DFT-PBEsol predicts that WSiC2 (P63mc) (-3% biaxial strain in the (11-20) plane) has a (11-20) out-of-plane strain of 2.487 %.
PET-OMat-S (machine-learned potential) gives Mg2SiGeO6 (R3, rhombohedral) a lowest zone-center optical phonon frequency (negative if imaginary) of 227.7 cm-1.
DFT (r2SCAN) predicts that the strontium copper oxide SrCu2O3 (Cmmm, orthorhombic) (at p = 3 GPa) (remark: without LO-TO splitting) has a top zone-centre optical mode of 611 cm-1.
Experimentally, unstrained HgSe (F-43m) has a band gap of 0.0 eV (zero-gap material). GW (G0W0@PBE) gives cinnabar-type mercuric selenide (P3221, trigonal) ((0001) biaxial strain, ε = +1%) a theoretical smallest direct gap of 1.175 eV.
DFT-PBEsol gives R-phase BFO ((0001) biaxial strain, ε = -1.2%) (remark: doubtful) a harmonic mean of the directional hole effective masses of 2.495 m_0.
PBE+D3(BJ) predicts that WMoS2Te2 (P-6m2, hexagonal) ((0001) biaxial strain, ε = -0.75%) has an E_strained − E_unstrained of 1.777 meV/atom and a mean in-plane stress (negative in compression) of -1.774 GPa.
DFT (r2SCAN) gives K2As2SnS6 (P-3) (-1.5% uniaxial strain along [11-20]) a theoretical smallest direct gap of 2.030 eV.
PET-MAD-S 1.6 (machine-learned potential) predicts that the Ni-Cu-Al compound NiCu2Al (F-43m, cubic) (remark: without LO-TO splitting) has a top zone-centre optical mode of 317 cm-1.
DFT-PBEsol predicts that the Co-Pd compound Co3Pd (R-3m, rhombohedral) ((0001) biaxial strain, ε = -1%) has a volume per atom of 11.5 A^3/atom.
PBE+U gives the Eu-Ni-Cd compound EuNi2Cd9 (P6/mmm, hexagonal) a maximum atom-resolved spin moment of 6.750 μ_B.
Measurements on NiScSb (F-43m) find a band gap of 0.38 eV (Arrhenius fit of resistivity). GW (G0W0@PBE) predicts that half-Heusler NiScSb has a theoretical energy gap of 0.76 eV.
When SiC (10H, P3m1) at ambient pressure is measured, a = 3.08, c = 25.18 Å. When SiC (2H wurtzite, P63mc) at ambient pressure is measured, the density is 3.2 g/cm³ (single crystal, X-ray density, X-ray diffraction). DFT (r2SCAN) predicts that 10H-carborundum (P3m1, trigonal) (at p = 15 GPa) has a cell length a of 3.018 angstrom, a unit-cell parameter c of 24.68 angstrom, a calculated density of 3.420 g/cm^3, an average nearest-neighbor distance of 1.848 angstrom, a shortest Si–neighbor distance in the first coordination shell of 1.847 angstrom and a maximum distance from Si to its first-shell neighbors of 1.856 angstrom.
DFT (LDA) predicts that In2Al3N5 (R-3m) (-1.2% biaxial strain in the (0001) plane) has a theoretical energy gap of 1.87 eV.
DFT (r2SCAN) gives discandium carbide (P-3m1, trigonal) a theoretical energy gap of 0.00 eV.
MACE-MPA-0 (machine-learned potential) gives BaSrHfSnO6 (P4/nmm) a Hill shear modulus of 90.68 GPa, a Young's modulus (Voigt–Reuss–Hill average) of 225.8 GPa, a maximum zone-centre vibrational frequency of the computational cell of 788.5 cm-1 and an energy relative to the F-43m ordering of 17.35 meV/atom.
PBE+D3(BJ) gives W4S5Se3 (P3m1, trigonal) (-1.5% biaxial strain parallel to (0001), zero out-of-plane strain) a harmonic mean of the directional hole effective masses of 0.917 m_0, an E_strained − E_unstrained of 8.073 meV/atom and a mean in-plane stress (negative in compression) of -4.574 GPa.
DFT-PBEsol gives Nb6CN5 (P2/m, monoclinic) a volume per atom of 10.6 A^3/atom.
DFT-PBEsol predicts that BaSbCl (Cc, monoclinic) (+0.5% strain applied along the [010] axis) has a volume per atom of 36.0 A^3/atom.
DFT-PBE predicts that the calcium manganese iron arsenide CaMnFeAs2 (I-4m2, tetragonal) has a net spin moment of 0.52 μB/atom.
DFT-PBE predicts that TiSiO4 (Cmmm) (-1% biaxial strain in the (001) plane) has a theoretical energy gap of 1.06 eV.
TPSS gives C15 Pt2Ca (Fd-3m, cubic) a volume per atom of 18.8 A^3/atom.
DFT-PBEsol gives B3P2N (Cmc21, orthorhombic) a harmonic mean of the directional hole effective masses of 0.341 m_0, a Hill shear modulus of 183.3 GPa, a Young's modulus (Voigt–Reuss–Hill average) of 423.2 GPa, a VRH Poisson's ratio of 0.154 and a hardness (Vickers, empirical estimate) of 27.68 GPa.
DFT-PBE predicts that a freestanding sheet of calcium cadmium chloride CaCdCl4 (uniaxially strained in-plane by +3%, normal to a shortest lattice vector, remaining dimensions unchanged) has a conduction band minimum below the vacuum level of 4.05 eV.
MACE-MPA-0 (machine-learned potential) gives the magnesium cadmium zinc sulfide MgCdZn2S4 (P3m1, trigonal) (remark: without LO-TO splitting) a top zone-centre optical mode of 345 cm-1.
PET-MAD-S 1.6 (machine-learned potential) predicts that Ba2LaTaO6 (C2/m) (-1% biaxial strain in the (001) plane) has an E_strained − E_unstrained of 1.692 meV/atom and a mean in-plane stress (negative in compression) of -1.676 GPa.
rVV10 gives Ga2NP (P-3m1, trigonal) (at p = 3 GPa) a cell length a of 3.241 angstrom, a unit-cell parameter c of 14.91 angstrom, a calculated density of 4.516 g/cm^3, an average nearest-neighbor distance of 2.146 angstrom, a shortest N–neighbor distance in the first coordination shell of 1.871 angstrom and a maximum distance from N to its first-shell neighbors of 1.871 angstrom.
MACE-MPA-0 (machine-learned potential) predicts that the cesium niobium oxide Cs3NbO8 (I-42m, tetragonal) has a single-crystal elastic constant C44 of 11.38 GPa, a VRH Poisson's ratio of 0.326, a polycrystalline longitudinal sound velocity of 3.338 km/s, a speed of sound (shear waves, polycrystal) of 1.698 km/s and a Debye characteristic temperature from elastic data of 208.7 K.
Measurements on SnS (Fm-3m) find a volume of 24.39 Å³/atom (diffraction). MACE-MPA-0 (machine-learned potential) predicts that rocksalt tin(II) sulfide has a volume per atom of 25.1 A^3/atom.
revTPSS predicts that CaCuP (P63/mmc) has a density of states within about 0.2 eV of the Fermi energy of 0.159 states/eV per atom.
DFT (LDA) predicts that the Mg-Ag-Cd compound Mg2AgCd (Fm-3m, cubic) (at p = 8 GPa) has a density of states within about 0.2 eV of the Fermi energy of 0.242 states/eV per atom and a mean Fermi velocity ⟨vF⟩ of 13.35 10⁵ m/s.
optB86b-vdW predicts that the Ru-Rh compound Ru3Rh (Pm-3m, cubic) (remark: without LO-TO splitting) has a top zone-centre optical mode of 180 cm-1.
DFT (LDA) gives rocksalt caesium fluoride (Fm-3m, cubic) (+4.5% biaxial strain parallel to (001), zero out-of-plane strain) a theoretical smallest direct gap of 5.080 eV.